DFT (r2SCAN) gives a (010)-oriented surface of Ni<sub>2</sub>SiGe (Pmc2<sub>1</sub>, #26) (11.3 Å film) a N(E) within ~0.2 eV of E<sub>F</sub> of 0.459 states/eV per atom.

DFT (r2SCAN) predicts that Ru<sub>2</sub>PSb (Pmn2<sub>1</sub>, #31) has a N(E) within ~0.2 eV of E<sub>F</sub> of 0.498 states/eV per atom.

DFT-PBE gives Hf2TiN3 (P-3m1) a N(E) within ~0.2 eV of E<sub>F</sub> of 0.349 states/eV per atom.

DFT-PBE gives AgCoV (Imm2, #44) (remark: doubtful) a N(E) within ~0.2 eV of E<sub>F</sub> of 1.021 states/eV per atom and a mean magnitude of the group velocity on the Fermi surface of 1.786 10⁵ m/s.

vdW-DF-C09 predicts that a (110)-oriented surface of VScSi<sub>4</sub> (F222, #22) (6.3 Å film) has a N(E) within ~0.2 eV of E<sub>F</sub> of 0.480 states/eV per atom.

WC predicts that a (11-20)-oriented surface of MoTiC<sub>2</sub> (R-3m, #166) (9.1 Å film) has a N(E) within ~0.2 eV of E<sub>F</sub> of 0.432 states/eV per atom.

DFT-PBE gives a (001)-oriented surface of ReMo<sub>2</sub> (Fmmm, #69) (6.6 Å film) a N(E) within ~0.2 eV of E<sub>F</sub> of 1.190 states/eV per atom.

DFT-PBEsol predicts that a (11-20)-oriented surface of Li3N-type Na<sub>3</sub>N (4.4 Å film) has a N(E) within ~0.2 eV of E<sub>F</sub> of 0.329 states/eV per atom.

DFT-PBE predicts that a (110) film of BeAlB (about 9 Å thick) has a N(E) within ~0.2 eV of E<sub>F</sub> of 0.111 states/eV per atom.

DFT-PBE gives a (001) thin film of NbTa<sub>2</sub>Si<sub>6</sub> (about 13 Å thick ({0001} on the underlying hexagonal axes), with Mo for the outermost Ta) a N(E) within ~0.2 eV of E<sub>F</sub> of 0.482 states/eV per atom.

DFT-PBEsol predicts that Pd<sub>2</sub>PtFe<sub>3</sub> (P4/mmm, #123) has a N(E) within ~0.2 eV of E<sub>F</sub> of 0.678 states/eV per atom, a DOS spin polarization near E<sub>F</sub> of -55.92 % and a largest local spin magnetic moment μ<sub>spin</sub> of 3.047 μB.

WC gives a (001) thin film of NbC (about 11 Å thick, with Mo for the outermost Nb) a N(E) within ~0.2 eV of E<sub>F</sub> of 0.520 states/eV per atom.

DFT-PBEsol gives the (110) surface of Ta2NbIr (Fm-3m) (6.8 Å film) a N(E) within ~0.2 eV of E<sub>F</sub> of 0.989 states/eV per atom.

DFT (LDA) gives B2 AlFe a N(E) within ~0.2 eV of E<sub>F</sub> of 1.123 states/eV per atom, a mean magnitude of the group velocity on the Fermi surface of 3.106 10⁵ m/s, a DOS spin polarization near E<sub>F</sub> of -69.38 % and a largest local spin magnetic moment μ<sub>spin</sub> of 0.671 μB. When it is measured, the ordered moment is 0 μB (for Fe).

DFT (LDA) predicts that a (110)-oriented surface of D03 AlCu<sub>3</sub> (4.1 Å film) has a N(E) within ~0.2 eV of E<sub>F</sub> of 0.410 states/eV per atom.

DFT-PBEsol predicts that the (100) surface of MgZn (Pmmn) (6.2 Å film) (remark: doubtful) has a N(E) within ~0.2 eV of E<sub>F</sub> of 0.349 states/eV per atom.

BLYP gives CdO (Fm-3m) a N(E) within ~0.2 eV of E<sub>F</sub> of 0.229 states/eV per atom and a mean magnitude of the group velocity on the Fermi surface of 2.194 10⁵ m/s.

MS2 gives a (010) film of Ti2GaSi (about 10 Å thick (on the ordered crystal's own axes)) (remark: doubtful: a missing or small moment may come from starting with too little spin, or none) a N(E) within ~0.2 eV of E<sub>F</sub> of 1.023 states/eV per atom.

DFT-PBE gives a (010)-oriented surface of NiMnP (Pnma, #62) (5.2 Å film) a N(E) within ~0.2 eV of E<sub>F</sub> of 0.689 states/eV per atom, a DOS spin polarization near E<sub>F</sub> of -11.82 % and a largest local spin magnetic moment μ<sub>spin</sub> of 3.322 μB.

revPBE predicts that NaO<sub>2</sub> (Pnnm, #58) has a N(E) within ~0.2 eV of E<sub>F</sub> of 1.093 states/eV per atom.

rVV10 predicts that Ti3Sn (Cmcm) has a N(E) within ~0.2 eV of E<sub>F</sub> of 0.936 states/eV per atom.

DFT (LDA) predicts that a (010)-oriented surface of MoGeSi (P2<sub>1</sub>/m, #11) (6.8 Å film) has a N(E) within ~0.2 eV of E<sub>F</sub> of 0.382 states/eV per atom.

DFT-PBEsol predicts that a (110)-oriented surface of Cu<sub>2</sub>AuTi (P4/mmm, #123) (6.7 Å film) has a N(E) within ~0.2 eV of E<sub>F</sub> of 0.889 states/eV per atom, a DOS spin polarization near E<sub>F</sub> of 29.27 % and a largest local spin magnetic moment μ<sub>spin</sub> of 0.468 μB.

AM05 predicts that a (110)-oriented surface of GaAuLi<sub>2</sub> (F-43m, #216) (4.4 Å film) has a N(E) within ~0.2 eV of E<sub>F</sub> of 0.266 states/eV per atom.

DFT (r2SCAN) gives a (100)-oriented surface of NiPdGe<sub>2</sub> (Pmn2<sub>1</sub>, #31) (7.0 Å film) a N(E) within ~0.2 eV of E<sub>F</sub> of 0.400 states/eV per atom.

DFT-PBEsol gives a (110)-oriented surface of L10 InMg (13.7 Å film) a N(E) within ~0.2 eV of E<sub>F</sub> of 0.436 states/eV per atom.

DFT-PBE gives a (110)-oriented surface of ZnPtY<sub>2</sub> (P4/mmm, #123) (12.6 Å film) a N(E) within ~0.2 eV of E<sub>F</sub> of 0.693 states/eV per atom.

DFT-PBEsol gives NiZnInBi (P3m1) a N(E) within ~0.2 eV of E<sub>F</sub> of 0.393 states/eV per atom and a mean magnitude of the group velocity on the Fermi surface of 8.166 10⁵ m/s.

rev-vdW-DF2 predicts that a (010)-oriented surface of Mo<sub>2</sub>W (Fmmm, #69) (4.4 Å film) has a N(E) within ~0.2 eV of E<sub>F</sub> of 1.058 states/eV per atom.

DFT-PBEsol predicts that PdPtSi<sub>2</sub> (Pmc2<sub>1</sub>, #26) has a N(E) within ~0.2 eV of E<sub>F</sub> of 0.248 states/eV per atom.

PW91 gives a (010)-oriented surface of MoWGeSi<sub>3</sub> (Amm2, #38) (4.6 Å film) a N(E) within ~0.2 eV of E<sub>F</sub> of 0.664 states/eV per atom.

DFT-PBE predicts that Heusler GaMnCo<sub>2</sub> has a N(E) within ~0.2 eV of E<sub>F</sub> of 0.636 states/eV per atom, a mean magnitude of the group velocity on the Fermi surface of 1.881 10⁵ m/s and a largest local spin magnetic moment μ<sub>spin</sub> of 2.694 μB. In the lab, it shows an ordered moment of 3 μB (L21, for Mn).